Simulation summary

At the r2SCAN+rVV10 level, YAgCdP2 (P3m1) shows a net magnetization of 0.00 μ_B/atom. At the DFT-HSE06 level, the sodium zirconium telluride Na4ZrTe4 (Pnma) shows a calculated lowest direct bandgap of 2.71 eV. At the DFT-r2SCAN level, the scandium silver carbide Sc2Ag2C (P-3m1) shows an atomic volume of 17.5 A^3/atom. According to r2SCAN+rVV10, the Sr-Ga-Sn compound Sr2GaSn (Amm2) has a net magnetization of 0.00 μ_B/atom. According to DFT-r2SCAN, Ac2Ge2O7 (Cmc21) has a net magnetization of 0.00 μ_B/atom. According to DFT-r2SCAN, HgInBSe4 (I-4) has an E_f of -0.38 eV atom⁻¹. At the isotropic Eliashberg theory in PBEsol level, the lanthanum platinum silicide LaPtSi (P63/mmc) shows an isotropic Eliashberg Tc of 8.7 K. Experiment gives LaPtSi (tI12, I41md) a superconducting temperature of 3.48 K. At the DFT-r2SCAN level, the lanthanum platinum oxide La2PtO2 (P-3m1) shows a G of 39.7 GPa and a Young's modulus of 105 GPa. At the DFT-r2SCAN level, the lead titanium oxide PbTi2O5 (Pmmn) shows an E_f of -2.80 eV atom⁻¹. At the DFT-r2SCAN level, Heusler ScCo2Sn shows an E_f of -0.36 eV atom⁻¹. At the HSE06+D3 level, perovskite KZnF3 (Pm-3m) shows an atomic volume of 13.2 A^3/atom. Experimentally, KZnF3 (Pm-3m) has a volume of 13.29 Å³/atom (diffraction). According to r2SCAN+rVV10, RbB2F7 (P2/c) has a theoretical density of 2.63 g/cm3, a formation energy with respect to competing phases of 16 meV per atom and a cohesive energy (E_coh) of 5.13 eV atom⁻¹. According to DFT-r2SCAN, the mercury zinc sulfide HgZn2S3 (P61) has an ε∞ of 6.26. According to DFT-r2SCAN, the barium calcium uranium oxide Ba2CaUO6 (Fm-3m) has a calculated EP at the smallest direct gap of 0.00 eV. According to DD-r2SCANH with spin-orbit coupling, wolframite-type MgWO4 (P2/c) has a calculated band-gap energy of 5.86 eV. In experiments on it, the band gap is 4.06 eV (wolframite, direct, optical absorption). According to DFT-r2SCAN, the hafnium zirconium nitride Hf4Zr4N (P3m1) has an atomic volume of 20.8 A^3/atom.